{"compound": "NiCu", "space_group": "R-3m", "system": "on the lattice of PtCu", "method": "vdW-DF-cx", "magnetization M [μB/atom]": 0.1}
{"compound": "WCrO6", "space_group": "P4/mmm", "method": "PET-OMat-S (machine-learned potential)", "average volume per atom [Å³/atom]": 14}
{"compound": "cubic HfO3Sr", "method": "PBEsol", "VRH shear modulus G [GPa]": 104.5, "E_VRH [GPa]": 261.3, "stiffness matrix element C11 [GPa]": 369.3, "stiffness matrix element C12 [GPa]": 76.61, "stiffness matrix element C44 [GPa]": 83.24, "measured": "HfO3Sr (orthorhombic perovskite, Pnma): shear modulus = 87.9 GPa (ceramic, 298 K, 91% dense, ultrasonic pulse-echo), Young's modulus = 220 GPa (ceramic, 298 K, 91% dense, ultrasonic pulse-echo)"}
{"compound": "ordered MoS0.5Se1.5", "system": "2D slab, uniaxial strain of +3.2% parallel to the shortest primitive vector", "method": "HSE06@PBE", "theoretical direct gap E_g,dir [eV]": 1.997}
{"compound": "Ag-Pb compound AgPb", "space_group": "Pm-3m, no. 221", "method": "EAM (force field)", "bulk modulus K [GPa]": 67}
{"compound": "ClGePSn", "system": "2D slab, biaxial in-plane strain ε = +1.5%", "method": "HSE03", "theoretical energy gap [eV]": 1.5}
{"compound": "rutile O2V", "space_group": "P4_2/mnm, no. 136", "system": "collinear AFM, moments changing sign from one (001) plane to the next", "method": "PBEsol", "average volume per atom [Å³/atom]": 10, "measured": "O2V (P42/mnm): volume = 9.77 Å³/atom (diffraction)"}
{"compound": "Mn6FeNi7", "space_group": "P4/mmm", "system": "-3% biaxial strain in the (001) plane", "method": "MEAM (force field)", "remark": "doubtful: it relaxed to a cell whose proportions differ from the given one's by over 8%", "average volume per atom [Å³/atom]": 12}